First-principles data

* BiSiTe$_3$ (space group No. 162): r2SCAN+rVV10 ρ$_{calc}$ 6.11 g cm⁻³, E$_{compound}$ − E$_{competing}$ phases -49 meV/atom, cohesive energy 3.19 eV atom⁻¹
* YSb (space group P63/mmc), no spin: PBE volume per atom 31 Å³/atom [observed: YSb (Fm-3m): volume 29.28 Å³/atom (diffraction)]
* U$_5$BP$_2$S$_2$ (space group No. 166): r2SCAN highest magnetic moment on any atom 2.27 μ_B, absolute spin polarisation at the Fermi level 26 %
* CoFeSiO$_4$ (space group No. 74): r2SCAN+U magnetic moment 0.0 μB per atom
* NaSiBO4 (space group Pca21): r2SCAN formation energy from the elements -2.7 eV atom⁻¹
* Rb$_2$SrBr$_4$ (space group No. 139): r2SCAN+rVV10 magnetic moment 0.0 μB per atom
* Ti$_2$Ni$_3$Sn$_2$ (space group No. 115): PBE computed energy gap 0.0 eV
* Rb$_2$HgPdCl$_6$ (space group No. 139): HSEsol formation energy from the elements -1.3 eV atom⁻¹
* NaGeCl3 (space group P213): r2SCAN+rVV10 formation energy from the elements -1.4 eV atom⁻¹
* W$_3$MnB$_4$ (space group No. 25): r2SCAN bulk modulus B 318 GPa
* Na$_2$ZnSe$_2$ (space group No. 72): HSE06 computed energy gap 2.9 eV [observed: band gap 2.9 eV (powder, diffuse reflectance)]
* Zn$_2$P$_2$Se$_6$ (space group No. 148), gap: HSE06, wavelength: 589, thickness: 500: r2SCAN+rVV10 with independent particles and HSE06's gap, at 589 nm refractive index n at 589 nm (below the direct band gap) 3.06, double refraction at 589 nm (if that is longer than the direct-gap wavelength) 0.627
* Eu$_2$CuZnSn$_2$ (space group No. 156): r2SCAN, from the elastic constants v$_L$ (polycrystal) 3.42 km s⁻¹, polycrystalline transverse sound velocity 2.04 km s⁻¹, θ$_D$ from the elastic constants C$_{ij}$ 224 K
* monoclinic K2OsI6 (space group P2_1/c, no. 14): r2SCAN volume per atom 40 Å³/atom
* tetragonal double perovskite Sr$_2$NiOsO$_6$: r2SCAN ρ$_{calc}$ 7.16 g cm⁻³, E$_{compound}$ − E$_{competing}$ phases -21 meV/atom, cohesive energy 5.42 eV atom⁻¹, density of states at the Fermi level 0.46 per eV per atom
* CaBr$_2$ (space group No. 12): r2SCAN+rVV10 volume per atom 34 Å³/atom [observed: CaBr2 (Pnnm): volume 32.74 Å³/atom (diffraction)]
* NdPt2Zn4 (space group P42/mnm): r2SCAN (remark: 4f moments left out) magnetic moment 0.0 μB per atom
* La3Bi5Se12 (space group Cm): HSE06 computed smallest direct band-gap energy E$_g$,dir 1.83 eV
* KBiO$_2$ (space group No. 140): r2SCAN+rVV10 ρ$_{calc}$ 6.70 g cm⁻³, E$_{compound}$ − E$_{competing}$ phases 388 meV/atom, cohesive energy 3.45 eV atom⁻¹
* ordered inverse spinel Mg$_2$TiO$_4$: PBE0 computed energy gap 6.1 eV
* VRh (space group P4/mmm): r2SCAN magnetic moment 0.0 μB per atom
* Zr$_3$Nb$_7$C$_3$ (space group No. 123): r2SCAN volume per atom 16 Å³/atom
* CsVF4 (space group P4/mmm): a study of an altermagnet's splitting in HSE06 (with r2SCAN+U's k-mesh correction) mean AM spin splitting at the HSE06 level 0.002 eV
* La2NiMoO6 (space group P21/c): r2SCAN highest magnetic moment on any atom 1.59 μ_B, magnetization 0.00 T, lowest energy among non-FM spin configurations, referenced to FM -31 meV per magnetic atom